{"formula": "ZrAsS", "sg": "Immm", "xc": "HSE06+D3", "magnetic moment per atom [μB per atom]": 0.0}
{"formula": "Sc3WO7", "sg": "C2221", "xc": "r2SCAN+U", "highest magnetic moment on any atom [μB]": 0.40, "net magnetization [T]": 0.00, "lowest energy among non-FM spin configurations, referenced to FM [meV per magnetic atom]": -1}
{"formula": "CaIF", "sg": "P4/nmm", "xc": "DFT (r2SCAN)", "mass density [g cm⁻³]": 4.13, "signed distance to the hull of all other phases (positive above) [meV per atom]": -1, "cohesion energy [eV per atom]": 4.46}
{"formula": "cubic SrTiO₃", "sg": "Pm-3m", "xc": "hybrid DFT (HSE06)", "calculated smallest valence-to-conduction band separation at the same k-point [eV]": 3.71, "experiment": "smallest direct gap = 3.75 eV (perovskite, ellipsometry)"}
{"formula": "orthorhombic perovskite TbFeO₃", "xc": "HSE06 fit to orders, Monte Carlo", "Néel point from a fit to magnetic orders with the HSE06 hybrid functional [K]": 494, "experiment": "Néel temperature = 652 K (orthorhombic distorted perovskite, canted antiferromagnet, printed as Curie temperature)"}
{"formula": "Li₄Ni₃Ti₃Nb₂O₁₆", "sg": "P1", "xc": "r2SCAN+U", "magnetic moment per atom [μB per atom]": 0.0}
{"formula": "Ca₄Rh₇Bi₆", "sg": "Im-3m", "case": "(211) surface plane", "xc": "DFT (r2SCAN)", "work function [eV]": 3.6}
{"formula": "HfTiC₂", "sg": "R-3m", "xc": "DFT (r2SCAN)", "modulus of rigidity [GPa]": 189, "Young's modulus [GPa]": 452}
{"formula": "KInSe2", "sg": "I4/mcm", "case": "(110) surface", "xc": "DFT (r2SCAN)", "surface energy σ [J/m^2]": 0.2}
{"formula": "NaCaP₃O₉", "sg": "P-1", "xc": "r2SCAN+rVV10", "mass density [g cm⁻³]": 2.91, "signed distance to the hull of all other phases (positive above) [meV per atom]": -1, "cohesion energy [eV per atom]": 5.49, "experiment": "density = 2.865 g/cm³ (triclinic, crystalline polyphosphate fibre)"}
{"formula": "Y₂Rh₂Au", "sg": "Cmmm", "xc": "DFT (r2SCAN)", "mass density [g cm⁻³]": 9.25, "signed distance to the hull of all other phases (positive above) [meV per atom]": 62, "cohesion energy [eV per atom]": 5.31, "DOS at the Fermi level [per eV per atom]": 0.45}
{"formula": "Nb4O5", "sg": "P42/nmc", "xc": "PBEsol+DMFT at 600 K", "magnetic-ion contribution to the states at the poorer edge of the DMFT gap (0 if there is no gap or a wide band sets it) [%]": 0.00}
{"formula": "AgGa₂Te₃I", "sg": "Cm", "xc": "DFT (r2SCAN)", "magnetic moment per atom [μB per atom]": 0.0}
{"formula": "Ca₂C₃", "sg": "C2/m", "xc": "hybrid DFT (HSE06)", "calculated electronic band gap [eV]": 1.8}
{"formula": "Cr₂B", "sg": "I4/mcm", "case": "(310) surface plane, spin-restricted", "xc": "DFT (r2SCAN)", "surface energy σ [J/m^2]": 4.0}
{"formula": "ScCuSi", "sg": "P-62m", "case": "(20-21) surface plane", "xc": "DFT (r2SCAN)", "surface energy σ [J/m^2]": 1.7}